Calculated properties

L12 TaIr3 (Pm-3m), (111) surface, 4.5 Å film by optB88-vdW (remark: doubtful: it includes the strain energy of another functional's geometry) => surface energy 3.02 J/m2
boron subphosphide (R$\bar{3}$m, No. 166) by GGA-PBE => calculated band gap 2.48 eV; vs measured: band gap = 3.35 eV
MnP-type palladium monosilicide (Pnma, No. 62) by AM05 (remark: doubtful: it includes the strain energy of another functional's geometry) => energy of formation -0.63 eV/atom; vs measured: formation enthalpy = -54 kJ/mol, or -0.28 eV/atom
SSeW, 2D form by GGA-PBE (remark: doubtful) => electron affinity 3.21 eV
Ge3Si (R3m), (11-20) surface, 9.9 Å film, hydrogen-capped by r²SCAN => electron affinity 3.31 eV
Al6Sb5As (P31m) by GGA-PBE => mean electron mass 0.13 m_e
cubic boron arsenide, (110)-oriented surface, 5.1 Å film by GGA-PBE => work function 5.50 eV
gallium nitride by MACE-MPA-0 (machine-learned potential) => volume 11.7 Å³/atom; vs measured: volume = 11.52 Å³/atom (diffraction)
O$_4$RuTi (Cmmm, No. 65), (010)-oriented surface, 10.0 Å film by GGA-PBE => density of states within about 0.2 eV of the Fermi level 0.480 states/eV per atom, spin polarisation near the Fermi level -21.22 %, largest spin moment on one atom 0.846 μB
IrCo4 (C2/m), (100) surface, 7.3 Å film by GGA-PBE => mean distance to the nearest neighbour 2.445 Å, distance between the film's outermost nuclei 6.219 Å, shortest distance between two atoms 2.410 Å
VCrCl6, sheet by HSE => largest spin moment on one atom 2.763 μB
Ge$_2$SbScTe$_5$ (P3m1, No. 156), mercury replacing antimony, 1 in 4 by rev-vdW-DF2 => lattice constant a 4.195 Å, lattice constant c 17.14 Å, mean distance from the doped site to its 6 nearest neighbours 3.131 Å, change in volume per atom -0.428 %
CrMnP$_2$S$_6$ (C2, No. 5) by LDA => net moment 0.70 μB/atom
GaAlP2 (P3m1), Hg substituting for Al (site 2 of 3), 1 in 9 by r²SCAN (remark: doubtful) => substitution energy 2.73 eV
Ca$_2$F$_6$Sr (I4/mmm, No. 139), (100)-oriented surface, 5.9 Å film by GGA-PBEsol => ionization energy 6.39 eV
Mo$_2$SeTe$_3$ (P$\bar{6}$m2, No. 187), antimony replacing selenium, 1 in 6 by LDA => calculated gap between filled and empty levels 0.000 eV
SSeSn (Imma, No. 74), (110)-oriented surface, 10.6 Å film by LAK => ionization energy 6.09 eV
SiSn$_3$ (I$\bar{4}$2d, No. 122) by rev-vdW-DF2 => density of states within about 0.2 eV of the Fermi level 0.497 states/eV per atom
Al$_2$GaIn$_2$Sb$_5$ (Imm2, No. 44), (100)-oriented surface, 4.5 Å film by LDA => ionization energy 5.16 eV
CdSc$_3$ (P6$_3$/mmc, No. 194) by GGA-PBEsol => density of states within about 0.2 eV of the Fermi level 1.503 states/eV per atom
mercury selenide (P3$_2$21, No. 154), (10$\bar{1}$0)-oriented surface, 12.4 Å film by SCAN => ionization energy 6.01 eV; vs measured: HgSe (F-43m): ionisation energy = 5.8 eV (photoelectric threshold)
Ga$_2$InSb$_3$ (P3m1, No. 156), (11$\bar{2}$0)-oriented surface, 6.6 Å film by GGA-PBEsol => ionization energy 4.62 eV
perovskite sodium magnesium fluoride (Pnma, No. 62), (001)-oriented surface, 10.7 Å film by PBEsol+D3(BJ) => electron affinity 2.01 eV
rutile iridium oxide, (100)-oriented surface, 9.0 Å film by GGA-PBEsol => work function 6.29 eV